Simulation summary

formula, symmetry, case, functional, remark, result, experimental value
CuZn, Pm-3m, same cell size and shape as AuZn, optB86b-vdW, without LO-TO splitting, top zone-centre optical mode 106 cm^-1, -
NaCl-type LiI, -, under 3 GPa pressure, GW (G0W0 from LDA), -, computed smallest direct gap 6.391 eV, LiI (Fm-3m) at ambient pressure: band gap 6.0 eV
Ga3AlN4, P3m1, -0.8% uniaxial strain along [0001], PBEsol+D3, -, volume per atom 11.1 Å³ per atom, -
LaScO3, R-3c, -, GW (G0W0 from PBE), -, computed VBM–CBM gap 6.16 eV, LaScO3 (Pnma): band gap 6.0 eV (onset of optical conductivity)